When m-ZrO₂ (at 12 gigapascals) is calculated with PET-OMAD-S (machine-learned potential), the shear modulus (Hill average) is 98.14 GPa, the Young's modulus (Hill average) is 249.2 GPa, the Poisson's ratio (Hill average) is 0.269, the longitudinal speed of sound in a polycrystal is 6.972 km/s, the transverse speed of sound in a polycrystal is 3.917 km/s and the elastic Debye temperature is 589.6 K. In experiments on ZrO2 (monoclinic, P21/c) at ambient pressure, the shear modulus is 96.3 GPa (polycrystal, 298 K), the Young's modulus is 250 GPa and the Poisson's ratio is 0.3 (ceramic). In experiments on ZrO2 (phase not stated) at ambient pressure, the longitudinal speed of sound is 7020 m/s (ceramic, sample density 5.70 g/cm3) and the transverse speed of sound is 3660 m/s, or 3.66 km/s (ceramic, sample density 5.70 g/cm3). When GaBNAs (No. 187) (biaxially strained by +0.5% in the (0001) plane) is calculated with PBE+D3(BJ), the shear modulus (Hill average) is 43.26 GPa, the Young's modulus (Hill average) is 107.6 GPa, the elastic constant C11 is 372.6 GPa, the elastic constant C12 is 126.3 GPa, the elastic constant C13 is 1.25 GPa and the elastic constant C33 is 27.97 GPa. We ran PET-OMAD-S (machine-learned potential) on half-Heusler BiPdY (No. 216) and found that its shear modulus (Hill average) is 41.15 GPa, its Young's modulus (Hill average) is 105.8 GPa, its elastic constant C11 is 134.5 GPa, its elastic constant C12 is 56.45 GPa, its elastic constant C44 is 42.62 GPa and its Poisson's ratio (Hill average) is 0.286. We ran SevenNet-0 (machine-learned potential) on Ti₂HfC₃ (No. 164) and found that its shear modulus (Hill average) is 141.1 GPa, its Young's modulus (Hill average) is 356.9 GPa, its elastic constant C11 is 427.2 GPa, its elastic constant C12 is 146.6 GPa, its elastic constant C13 is 180.0 GPa and its elastic constant C33 is 412.4 GPa. We ran PBEsol on Mg₂Si (No. 225) (-2.25% uniaxial deformation along [110]) and found that its shear modulus (Hill average) is 45.17 GPa, its Young's modulus (Hill average) is 108.2 GPa, its energy relative to the unstrained cell is 3.858 meV/atom, its uniaxial stress, positive in tension is -2.521 GPa, its Poisson's ratio (Hill average) is 0.197 and its longitudinal speed of sound in a polycrystal is 7.652 km/s. Measurements on unstrained Mg2Si (Fm-3m) find a shear modulus of 47.6 GPa (single crystal, isotropic average of measured single-crystal elastic constants) and a Poisson's ratio of 0.18. Measurements on unstrained Mg2Si (antifluorite, Fm-3m) find a Young's modulus of 120 GPa. We ran PET-OMAD-S (machine-learned potential) on Al₂AsP (No. 115) and found that its shear modulus (Hill average) is 38.55 GPa, its Young's modulus (Hill average) is 98.92 GPa, its highest zone-centre vibration of the computed cell is 409.0 cm⁻¹, its energy of mixing from AlAs and AlP in the F-43m structure is 5.138 meV/atom, its Poisson's ratio (Hill average) is 0.283 and its longitudinal speed of sound in a polycrystal is 6.442 km/s. We ran PET-MAD-S 1.6 (machine-learned potential) on Li₂GeN₂ (No. 139) and found that its shear modulus (Hill average) is 16.50 GPa, its Young's modulus (Hill average) is 44.17 GPa, its elastic constant C11 is 67.89 GPa, its elastic constant C12 is 13.77 GPa, its elastic constant C13 is 33.37 GPa and its elastic constant C33 is 157.8 GPa. We ran PBE on Sr3CaS4 (Pm-3m) and found that its shear modulus (Hill average) is 33.55 GPa, its Young's modulus (Hill average) is 82.41 GPa, its energy of mixing from SrS and CaS in the Fm-3m structure is 20.71 meV/atom, its Poisson's ratio (Hill average) is 0.228, its longitudinal speed of sound in a polycrystal is 5.344 km/s and its transverse speed of sound in a polycrystal is 3.171 km/s. We ran PET-OMAD-S (machine-learned potential) on α-MgH2 (P42/mnm) and found that its shear modulus (Hill average) is 30.36 GPa, its Young's modulus (Hill average) is 76.58 GPa, its elastic constant C11 is 70.96 GPa, its elastic constant C12 is 44.66 GPa, its elastic constant C13 is 33.29 GPa and its elastic constant C33 is 124.4 GPa. We ran PET-MAD-S 1.6 (machine-learned potential) on W₂GeSi₃ (No. 99) and found that its shear modulus (Hill average) is 166.5 GPa, its Young's modulus (Hill average) is 387.2 GPa, its elastic constant C11 is 356.4 GPa, its elastic constant C12 is 109.4 GPa, its elastic constant C13 is 84.80 GPa and its elastic constant C33 is 456.2 GPa. When CaGaSiH (P3m1) is calculated with PBEsol, the shear modulus (Hill average) is 45.19 GPa, the Young's modulus (Hill average) is 108.2 GPa, the elastic constant C11 is 164.4 GPa, the elastic constant C12 is 47.15 GPa, the elastic constant C13 is 24.74 GPa and the elastic constant C33 is 69.25 GPa. We ran PBEsol on Li2PdO2 (Immm) (-1.5% uniaxial strain along [010]) and found that its shear modulus (Hill average) is 46.93 GPa, its Young's modulus (Hill average) is 122.4 GPa, its energy relative to the unstrained cell is 0.966 meV/atom, its uniaxial stress, positive in tension is -1.974 GPa and its Poisson's ratio (Hill average) is 0.303. When NaH (Fm-3m) (at 3 GPa) is calculated with PBE, the shear modulus (Hill average) is 24.36 GPa, the Young's modulus (Hill average) is 59.03 GPa, the elastic constant C11 is 66.94 GPa, the elastic constant C12 is 17.69 GPa and the elastic constant C44 is 24.19 GPa. We ran PET-OMAD-S (machine-learned potential) on Hg₂SSe (No. 156) and found that its shear modulus (Hill average) is 13.74 GPa, its Young's modulus (Hill average) is 37.98 GPa, its elastic constant C11 is 71.97 GPa, its elastic constant C12 is 47.33 GPa, its elastic constant C13 is 39.34 GPa and its elastic constant C33 is 85.45 GPa. When GaInN₂ (No. 156) (biaxially strained by +2.4% in the (0001) plane) is calculated with PBEsol, the shear modulus (Hill average) is 69.42 GPa, the Young's modulus (Hill average) is 177.6 GPa, the elastic constant C11 is 223.1 GPa, the elastic constant C12 is 84.97 GPa and the elastic constant C13 is 82.40 GPa. When alpha-CaF₂ (at 16 gigapascals) is calculated with PBE, the shear modulus (Hill average) is 50.14 GPa, the Young's modulus (Hill average) is 134.9 GPa, the elastic constant C11 is 233.1 GPa, the elastic constant C12 is 101.7 GPa and the elastic constant C44 is 41.79 GPa. Experiment gives CaF2 (Fm-3m) at ambient pressure a C11 of 165 GPa (293 K) and a C12 of 44.62 GPa (single crystal, 295.5 K). Experiment gives CaF2 (cubic, Fm-3m) at ambient pressure a Young's modulus of 108 GPa (polycrystal, 293 K). Experiment gives CaF2 (fluorite, Fm-3m) at ambient pressure a shear modulus of 41.8 GPa and a C44 of 33.8 GPa (single crystal, 295.5 K, adiabatic). When CaI₂ (No. 58) is calculated with PET-OMAD-S (machine-learned potential), the shear modulus (Hill average) is 7.19 GPa, the Young's modulus (Hill average) is 18.98 GPa, the Poisson's ratio (Hill average) is 0.320, the longitudinal speed of sound in a polycrystal is 2.573 km/s, the transverse speed of sound in a polycrystal is 1.324 km/s and the elastic Debye temperature is 129.4 K. We ran PBEsol on matlockite-type SrFCl (No. 129) and found that its shear modulus (Hill average) is 26.79 GPa, its Young's modulus (Hill average) is 69.04 GPa, its elastic constant C11 is 92.82 GPa, its elastic constant C12 is 29.09 GPa and its elastic constant C13 is 42.11 GPa. Experiment gives it a C11 of 93.8 GPa (ultrasonic and Brillouin scattering) and a C12 of 29.6 GPa (ultrasonic and Brillouin scattering). When rock-salt LiCl (No. 225) is calculated with PBEsol, the shear modulus (Hill average) is 23.90 GPa, the Young's modulus (Hill average) is 58.52 GPa, the elastic constant C11 is 64.30 GPa, the elastic constant C12 is 20.91 GPa and the elastic constant C44 is 25.49 GPa. Measurements on LiCl (Fm-3m) find a shear modulus of 19.26 GPa (rock salt, 295 K, Hill average of single-crystal constants, ultrasonic pulse), a Young's modulus of 47.97 GPa (NaCl structure, polycrystal, 298 K, Voigt-Reuss-Hill average of single-crystal constants, from single-crystal elastic constants), a C11 of 49.27 GPa (single crystal, 295 K), a C12 of 22.8 GPa (rock-salt, single crystal, 298 K) and a C44 of 24.6 GPa (single crystal, 300 K). When KBr (Pm-3m) is calculated with PBEsol, the shear modulus (Hill average) is 9.67 GPa, the Young's modulus (Hill average) is 24.71 GPa, the elastic constant C11 is 44.02 GPa, the elastic constant C12 is 5.72 GPa and the elastic constant C44 is 5.89 GPa. Experiment gives KBr (Fm-3m) a shear modulus of 8 GPa (polycrystal, 97% dense). Experiment gives KBr (cubic, Fm-3m) a Young's modulus of 26.9 GPa (single crystal). We ran PET-OMat-S (machine-learned potential) on ZrSiC₂ (No. 156) and found that its shear modulus (Hill average) is 57.26 GPa, its Young's modulus (Hill average) is 153.5 GPa, its elastic constant C11 is 265.6 GPa, its elastic constant C12 is 99.56 GPa, its elastic constant C13 is 117.0 GPa and its elastic constant C33 is 247.2 GPa. When Ru3Pd (Pm-3m) is calculated with PET-OMAD-S (machine-learned potential), the shear modulus (Hill average) is 168.4 GPa, the Young's modulus (Hill average) is 423.4 GPa, the highest zone-centre vibration of the computed cell is 215.7 cm⁻¹, the energy of mixing from Pd and Ru in the Fm-3m structure is 179.0 meV/atom, the Poisson's ratio (Hill average) is 0.257 and the longitudinal speed of sound in a polycrystal is 6.416 km/s. When ZnSrSbF (No. 129) is calculated with PET-OMAD-S (machine-learned potential), the shear modulus (Hill average) is 18.80 GPa, the Young's modulus (Hill average) is 49.90 GPa, the elastic constant C11 is 97.52 GPa, the elastic constant C12 is 27.57 GPa, the elastic constant C13 is 38.96 GPa and the elastic constant C33 is 48.56 GPa. We ran PBEsol on GaIn₂P₂As (No. 119) and found that its shear modulus (Hill average) is 34.24 GPa, its Young's modulus (Hill average) is 87.83 GPa, its elastic constant C11 is 120.0 GPa, its elastic constant C12 is 29.21 GPa and its elastic constant C13 is 52.14 GPa. We ran PET-OMAD-S (machine-learned potential) on VZrN₂ (No. 166) and found that its shear modulus (Hill average) is 130.9 GPa, its Young's modulus (Hill average) is 338.2 GPa, its elastic constant C11 is 427.5 GPa, its elastic constant C12 is 176.6 GPa, its elastic constant C13 is 208.9 GPa and its elastic constant C33 is 391.0 GPa. We ran PET-OMAD-S (machine-learned potential) on NaI (No. 225) (at 1.5 gigapascals) and found that its shear modulus (Hill average) is 10.99 GPa, its Young's modulus (Hill average) is 28.48 GPa, its elastic constant C11 is 51.04 GPa, its elastic constant C12 is 9.31 GPa, its elastic constant C44 is 6.94 GPa and its Poisson's ratio (Hill average) is 0.296. In the lab, NaI (Fm-3m) at ambient pressure shows a Young's modulus of 22 GPa, a C11 of 29.31 GPa (single crystal, 293 K, ultrasonic) and a Poisson's ratio of 0.28 (single crystal, 300 K, isotropic average of handbook single-crystal elastic constants). In the lab, NaI (NaCl type, Fm-3m) at ambient pressure shows a C44 of 7.3 GPa (single crystal, 298 K). In the lab, NaI (cubic, Fm-3m) at ambient pressure shows a C12 of 9.12 GPa (single crystal). In the lab, NaI (rock salt, Fm-3m) at ambient pressure shows a shear modulus of 8.56 GPa (single crystal, 298 K, Hill average of single-crystal constants, ultrasonic pulse). When NbHfCN (No. 156) is calculated with SevenNet-l3i5 (machine-learned potential), the shear modulus (Hill average) is 133.7 GPa, the Young's modulus (Hill average) is 348.6 GPa, the elastic constant C11 is 470.7 GPa, the elastic constant C12 is 206.1 GPa, the elastic constant C13 is 195.7 GPa and the elastic constant C33 is 521.7 GPa. When SnCuAg (No. 160) is calculated with PET-MAD-S 1.6 (machine-learned potential), the shear modulus (Hill average) is 24.83 GPa, the Young's modulus (Hill average) is 67.76 GPa, the elastic constant C11 is 102.8 GPa, the elastic constant C12 is 64.50 GPa, the elastic constant C13 is 70.09 GPa and the elastic constant C33 is 149.3 GPa. When ZnTe (F-43m) (at 4 GPa) is calculated with PBEsol, the shear modulus (Hill average) is 24.20 GPa, the Young's modulus (Hill average) is 64.99 GPa, the elastic constant C11 is 89.08 GPa, the elastic constant C12 is 58.91 GPa and the elastic constant C44 is 33.22 GPa. As measured, ZnTe (F-43m) at ambient pressure has a shear modulus of 23.5 GPa, a Young's modulus of 61.1 GPa and a C11 of 73.7 GPa. As measured, ZnTe (cubic, F-43m) at ambient pressure has a C12 of 40.78 GPa (single crystal, 298 K) and a C44 of 31.15 GPa (single crystal, 298 K). When FeSeS (No. 31) is calculated with PET-OMAD-S (machine-learned potential), the shear modulus (Hill average) is 111.3 GPa, the Young's modulus (Hill average) is 265.9 GPa, the highest zone-centre vibration of the computed cell is 396.4 cm⁻¹, the energy of mixing from FeS2 and FeSe2 in the Pnnm structure is 21.19 meV/atom, the Poisson's ratio (Hill average) is 0.194 and the longitudinal speed of sound in a polycrystal is 6.767 km/s. We ran PBEsol on NaCl and found that its shear modulus (Hill average) is 15.21 GPa, its Young's modulus (Hill average) is 38.16 GPa, its elastic constant C11 is 55.05 GPa, its elastic constant C12 is 11.27 GPa, its elastic constant C44 is 11.88 GPa and its highest zone-centre vibration of the computed cell is 185.8 cm⁻¹. In experiments on it, the shear modulus is 14.7 GPa, the Young's modulus is 40.1 GPa, the C11 is 48.7 GPa (single crystal, 300 K), the C12 is 11.23 GPa (4.2 K) and the C44 is 12.6 GPa (rock-salt, single crystal, 293 K). We ran PBEsol on GaSb (at 1 gigapascals) and found that its shear modulus (Hill average) is 32.10 GPa, its Young's modulus (Hill average) is 80.96 GPa, its elastic constant C11 is 86.21 GPa, its elastic constant C12 is 41.56 GPa and its elastic constant C44 is 40.95 GPa. In the lab, GaSb (F-43m) at ambient pressure shows a C11 of 88.5 GPa (single crystal, 298 K, adiabatic) and a C44 of 43.16 GPa (298 K, ultrasonic wave velocities). In the lab, GaSb (ZnS type, F-43m) at ambient pressure shows a C12 of 40.4 GPa (single crystal, adiabatic). In the lab, GaSb (cubic, F-43m) at ambient pressure shows a Young's modulus of 76 GPa (298 K). In the lab, GaSb (zincblende, F-43m) at ambient pressure shows a shear modulus of 35.4 GPa (isotropic polycrystal average).